FeNiO2 (P4/mmm) by revPBE => largest local spin magnetic moment μ_spin 3.573 Bohr magnetons
CoZn (P6/mmm) by GGA-PBE => E_form 0.11 eV/atom
Al2GaP2As (Imm2), (010) surface, 5.9 Å film by GGA-PBEsol => electron affinity 5.04 eV
MoTaSe4, Nb on the Ta site (NbTa) in a sheet, x_Nb = 16.7% by r²SCAN (remark: doubtful) => near-Fermi-level density of states (DOS, window half-width ≈ 0.4 eV) 0.461 states/eV per atom
HInO2 (#31) by GGA-PBEsol => calculated E_g 1.90 eV; vs expt.: optical gap = 3.7 eV (at an unstated temperature, by diffuse reflectance, on a powder)
Y2SeTe2 (#38) by PET-OMat-S (machine-learned potential) => volume 36.2 Å3/atom
Pd2PtFe3 (#123) by GGA-PBE => E_form -0.12 eV/atom
NbTaC (#156), neutral Ta vacancy (VTa), 27 atoms/cell by GGA-PBEsol => near-Fermi-level density of states (DOS, window half-width ≈ 0.4 eV) 0.469 states/eV per atom